Crystal  Space group  Case  Theory  Remark  Result  expt.
ZrMoO$_{5}$  Pm  (010) biaxial strain, ε = +2%  DFT (PBE)  -  m$_{h}$* (harmonic average over directions) 1.874 mₑ  -
MoFeCo3Cu3  P-4m2  -  MACE-MPA-0 (machine-learned potential)  -  K$_{0}$ 170 GPa  -
TaNbO$_{5}$  Pmm2  -3% [001] uniaxial strain, lateral dimensions fixed  DFT (PBE)  -  m$_{h}$* (harmonic average over directions) 2.003 mₑ; ΔE vs. the undeformed cell 14.47 meV per atom; uniaxial stress (tension positive) -12.04 GPa  -
Hf2ZrS5Se  -  sheet  SCAN  -  computed minimum direct energy gap 1.411 eV  -
WCrTe$_{4}$  P$\bar{6}$m2  -  optB88-vdW  doubtful: the run may have ended in a false, metastable or unconverged electronic or spin state  density of states N(E) averaged over approximately E$_{F}$ ± 0.2 eV 0.369 states/eV per atom; degree of spin polarisation around E$_{F}$ 82.45 %; highest spin magnetic moment among all atomic sites 2.556 μ_B  -
Zn2HfPbO6  R3  -  SevenNet-0 (machine-learned potential)  -  lowest q = 0 optical phonon frequency ν$_{opt}$ (minus sign if imaginary) 59.33 cm^-1  -
SnSiO$_{4}$  C222$_{1}$  -  SevenNet-l3i5 (machine-learned potential)  -  lowest q = 0 optical phonon frequency ν$_{opt}$ (minus sign if imaginary) 50.55 cm^-1  -
HfGe$_{4}$SiN$_{8}$  R3m  -  DFT-LDA  -  CBM effective mass 0.46 mₑ  -
half-Heusler HfNiSn  -  -1.5% strain applied along the [111] axis  PET-MAD-S 1.6 (machine-learned potential)  -  lowest q = 0 optical phonon frequency ν$_{opt}$ (minus sign if imaginary) 171.4 cm^-1  -
CsCl-type PdIn  -  (001) biaxial strain, ε = +1%  DFT (PBE)  without LO-TO splitting  highest Γ-point phonon frequency 131 cm^-1  -
TaWTe$_{4}$  P$\bar{6}$m2  (0001) biaxial strain, ε = -2%  rev-vdW-DF2  doubtful  ΔE vs. the undeformed cell 10.16 meV per atom  -
SrMgCuBi$_{2}$  P3m1  -  MACE-MPA-0 (machine-learned potential)  -  lowest q = 0 optical phonon frequency ν$_{opt}$ (minus sign if imaginary) 34.68 cm^-1  -
MoSSe  P$\bar{6}$m2  -2.4% strain applied along the [1$\bar{1}$00] axis  PBE+D3(BJ)  -  average strain perpendicular to the loading direction 0.455 %  -
Sr$_{2}$Mn$_{2}$O$_{5}$  Pbam  ferromagnetic (100) planes stacked antiferromagnetically  LDA+U  doubtful: it includes the strain energy of another functional's geometry  total energy relative to the ferromagnetically initialized calculation 12.16 meV per Mn atom  -
NaPt$_{2}$S$_{3}$  R$\bar{3}$m  -  DFT-LDA  -  CBM effective mass 0.39 mₑ  -
Na4TeO5  P-1  at 8 GPa  DFT (PBE)  -  distance from oxygen to the furthest atom in its first coordination sphere 2.089 Å; volume change -10.29 %  -
In$_{2}$Ga$_{2}$P$_{3}$As  R3m  (0001) biaxial strain, ε = +3%  GFN1-xTB (tight binding)  -  ΔE vs. the undeformed cell 16.00 meV per atom; ⟨σ$_{∥}$⟩ (tension positive) 3.378 GPa  -
ZnSiO$_{3}$  Ibam  +0.75% strain applied along the [100] axis  DFT (r2SCAN)  -  m$_{h}$* (harmonic average over directions) 1.604 mₑ; ΔE vs. the undeformed cell 0.105 meV per atom; uniaxial stress (tension positive) 0.331 GPa  -
NaYSe$_{2}$  R$\bar{3}$m  -  DFT (PBE)  -  lowest q = 0 optical phonon frequency ν$_{opt}$ (minus sign if imaginary) 113.0 cm^-1  -
PbCd$_{4}$S$_{5}$  C2/m  -  DFT (r2SCAN)  -  heat of formation -0.7 eV atom⁻¹  -
MgBa$_{2}$TeO$_{6}$  Fm$\bar{3}$m  -  MACE-MPA-0 (machine-learned potential)  without LO-TO splitting  highest Γ-point phonon frequency 664 cm^-1  highest zone-centre phonon 724 cm⁻¹ (powder, Raman)
Ga$_{2}$TeSe  R3m  +2% biaxial strain in (0001), no Poisson relaxation  DFT-LDA  -  computed band gap 0.2 eV  GaTe0.5Se0.5 (alloy, monoclinic, C2/m): band gap 1.8 eV (nanostructure, photoluminescence)
HfZrN$_{2}$  C2  -  DFT (PBEsol)  -  density of states N(E) averaged over approximately E$_{F}$ ± 0.4 eV 0.299 states/eV per atom  -
Cd$_{5}$HgTe$_{6}$  P3m1  -  DFT (PBE)  -  unit-cell edge length a 4.683 Å; lattice parameter c 23.04 Å; mass density 5.799 g cm⁻³; mean distance to the closest neighbouring atom 2.870 Å  -